{"formula": "Cu2V2O7 (copper pyrovanadate)", "sg": "C2/m", "experiment": "Cu2V2O7 (Fdd2): ordered moment 0.93 μB (for Cu, neutron diffraction)", "xc": "rSCAN", "largest spin moment on one atom [μB]": 0.609}
{"formula": "Eu2MnY", "sg": "Pnma", "xc": "PBE+U", "largest spin moment on one atom [μB]": 6.830}
{"formula": "NbO4Ru", "sg": "Cmmm", "case": "at 15 GPa", "xc": "LAK", "remark": "doubtful", "largest spin moment on one atom [μB]": 0.841}
{"formula": "Mn2SeTe", "sg": "P-6m2", "case": "-1% biaxial strain in the (11-20) plane", "xc": "BLYP", "largest spin moment on one atom [μB]": 3.900}
{"formula": "O4TaTi", "sg": "P-421m", "case": "-2.25% biaxial strain in the (001) plane, other dimensions held", "xc": "HSE06 hybrid DFT", "largest spin moment on one atom [μB]": 0.846}
{"formula": "NiCl2 (nickel chloride)", "sg": "R-3m", "case": "on the lattice of NiBr2", "experiment": "unstrained NiCl2 (R-3m): ordered moment 2.11 μB (for Ni)", "xc": "vdW-DF-C09", "largest spin moment on one atom [μB]": 1.453}
{"formula": "NiCO3", "sg": "R-3c", "case": "spins ferromagnetic", "experiment": "NiCO3 (R-3c): ordered moment 1.9 μB (for Ni, at 4.5 K, by neutron diffraction, on a powder)", "xc": "r2SCAN meta-GGA", "largest spin moment on one atom [μB]": 1.704}
{"formula": "elpasolite K2LiFeF6", "sg": "Fm-3m", "xc": "PBE+U", "largest spin moment on one atom [μB]": 4.410}
{"formula": "F4In2Ni", "sg": "I4/mmm", "xc": "LDA+U", "remark": "not the ground state", "largest spin moment on one atom [μB]": 1.725}
{"formula": "B2 MnPd", "experiment": "MnPd (CuAuI type, P4/mmm): ordered moment 4.4 μB (for Mn, 298 K, neutron diffraction)", "xc": "GGA-PBEsol", "largest spin moment on one atom [μB]": 3.775}
{"formula": "Ca6Fe3MnO12", "sg": "C2", "xc": "PBE+U", "largest spin moment on one atom [μB]": 4.230}
{"formula": "Cr2Ga3LiO8", "sg": "R3m", "xc": "r2SCAN meta-GGA", "largest spin moment on one atom [μB]": 2.920}
{"formula": "Mn2O4Sb", "sg": "P-1", "xc": "r2SCAN meta-GGA", "largest spin moment on one atom [μB]": 4.510}
{"formula": "H6LaNd", "sg": "R-3m", "case": "-3% uniaxial strain along [11-20]", "xc": "GGA-PBE", "largest spin moment on one atom [μB]": 2.925, "energy relative to the unstrained cell [meV/atom]": 3.236, "uniaxial stress, positive in tension [GPa]": -3.219}
{"formula": "MnZnPBr", "sg": "R3m", "xc": "r2SCAN+rVV10", "largest spin moment on one atom [μB]": 4.414}
{"formula": "CoF7Li2Mn", "sg": "C2/m", "xc": "r2SCAN meta-GGA", "largest spin moment on one atom [μB]": 3.860}